Crystal	Symmetry	Case	Theory	Remark	Result	experiment
hexagonal Sn3Ge3P7N	P-6, hexagonal	-	MACE-MPA-0 (machine-learned potential)	-	elastic constant C44 5.75 GPa; highest zone-centre vibration of the computed cell 577.5 cm⁻¹	-
rhombohedral ScGa3O6	R3, rhombohedral	neutral antisite Sc on the Ga sublattice (site 3 of 3), 40 atoms per supercell, pure elements as reference	TPSS	doubtful: it includes the strain energy of another functional's geometry	formation energy -4.10 eV	-
rhombohedral InGaSSe	R3m, rhombohedral	-	revPBE+D3(BJ)+SOC	-	mean electron effective mass 0.13 electron masses	-
tetragonal ordered Ga0.2Al0.8P	I-4, tetragonal	-	PET-OMat-S (machine-learned potential)	-	elastic constant C44 61.48 GPa	-
orthorhombic Ir2NbVO8	Pmmm, orthorhombic	Cl on the O site (next to 1 Ir and 2 Nb), sublattice concentration 1/16	GGA-PBEsol	-	lattice constant a 3.117 Å; lattice constant b 6.369 Å; lattice constant c 6.700 Å; mean distance from the doped site to its 3 nearest neighbours 2.292 Å; change in volume per atom 3.932 %	-
SnSb2Te4	R-3m	sheet, 2 layers	r2SCAN+rVV10	-	theoretical smallest direct gap 0.457 eV	-
rhombohedral CuNbO3	R-3c, rhombohedral	(11-20)-oriented surface, 10.3 Å thick film	GGA-PBEsol	-	surface energy 0.72 J/m²	-
CaBe2Ge2	P4/nmm	(100) surface, 3.9 Å film	rSCAN	doubtful: it includes the strain energy of another functional's geometry	surface energy 0.92 J/m²	-
orthorhombic ordered W0.75Mo0.25S2	Imm2, orthorhombic	-	GFN1-xTB (tight binding)	-	theoretical widest gap near the Fermi level 1.423 eV; theoretical gap between filled and empty levels 1.423 eV	W0.75Mo0.25S2 (alloy, P63/mmc): band gap = 2.27 eV (1 layer, 300 K, scanning tunnelling spectroscopy)
monoclinic Ti3Cr2N5	C2/m, monoclinic	(100)-oriented surface, 12.6 Å thick film	GGA-PBEsol	-	work function 4.57 eV	-
trigonal Ni2In3	P-3m1, trigonal	(0001)-oriented surface, 10.6 Å thick film	GGA-PBEsol	-	work function 4.17 eV	-
monoclinic BaPbSO5	Cm, monoclinic	-	GGA-PBE	-	volume 17.8 Å³ per atom	-